According to HSE03, BiSbTe3 (P2_1/m) (biaxially strained by +1% in the (001) plane) has a calculated band gap of 0.3 eV. At the modified Tersoff (force field) level, hexagonal diamond Si (P6_3/mmc) (under uniaxial strain of +1% in the [1-100] direction) (remark: without LO-TO splitting) shows a maximum zone-center phonon frequency (no LO-TO splitting) of 620 1/cm. Measurements on unstrained Si (4-layer polytype, P63/mmc) find a highest zone-centre phonon of 516 cm⁻¹ (powder, Raman at room temperature). According to PET-OMat-S (machine-learned potential), Ti4HfC2N3 (R3m) (biaxially strained by +0.5% in the (0001) plane) has an E_strained − E_unstrained of 0.819 meV/atom and a mean in-plane stress (negative in compression) of 2.534 GPa. According to PET-OMAD-S (machine-learned potential), GeSi2N4 (Pm) has an atomic volume of 11 Å3/atom. According to DFT (PBEsol), ordered Sn0.25Ge0.75 (P-3m1) (+4.5% (0001) biaxial strain, out-of-plane dimension fixed) has a mean distance to the closest neighbouring atom of 2.549 Å, a d_min(Ge–first shell) of 2.487 Å and a longest Ge–X distance (X = first-shell neighbor) of 2.671 Å. At the DFT (PBE) level, CsLaAl2Ge2 (Pmm2) (-1.2% biaxial strain in the (001) plane) (remark: doubtful) shows an E_strained − E_unstrained of 2.374 meV/atom. According to DFT (r2SCAN), NbTi2Ge6 (C222) (biaxially strained by -1% in the (010) plane) has an a-axis lattice constant of 4.893 Å, a b of 8.587 Å, a cell length c of 6.703 Å, a mass density of 7.364 g/cm³, a mean distance to the closest neighbouring atom of 2.640 Å and a d_min(Ge–first shell) of 2.631 Å. At the PET-OMAD-S (machine-learned potential) level, Mo3W2TaN6 (P3m1) shows a bulk modulus B_0 of 254 GPa. At the PBE+D3(BJ) level, Sn3HfS8 (P2/m) (biaxially strained by -0.5% in the (001) plane) shows an E_strained − E_unstrained of 0.571 meV/atom and a mean in-plane stress (negative in compression) of -0.760 GPa. At the DFT (PBEsol) level, AlGa4InN6 (Cm) (biaxially strained by +1% in the (010) plane) shows a calculated band gap of 1.4 eV. At the LAK level, VNbO5 (Cm) (biaxially strained by +3% in the (001) plane) shows a calculated direct band gap of 2.181 eV. At the DFT (PBEsol) level, NiBe (Pm-3m) (biaxially strained by -1.6% in the (001) plane) shows a DOS near E_F (about ±0.2 eV) of 0.384 states/eV per atom, a ⟨v_F⟩ of 5.445 10⁵ m/s and a mean in-plane stress (negative in compression) of -1.756 GPa. At the rev-vdW-DF2 level, 3C-SiC (F-43m) shows a calculated direct band gap of 4.562 eV. Measurements on it find a smallest direct gap of 6.0 eV (3C, 298 K). According to DFT (PBEsol), ZrCo6Ge3Si3 (P-6m2) (+1.6% biaxial strain in the (0001) plane) has an E_strained − E_unstrained of 6.967 meV/atom and a mean in-plane stress (negative in compression) of 5.635 GPa. At the DFT (PBEsol) level, NiRu2Co (Cm) shows a magnetization M of 0.3 μB/atom. At the MACE-MPA-0 (machine-learned potential) level, SiZr2TiO8 (C2/m) shows a lowest q = 0 optical phonon frequency ν_opt (minus sign if imaginary) of -137.8 1/cm.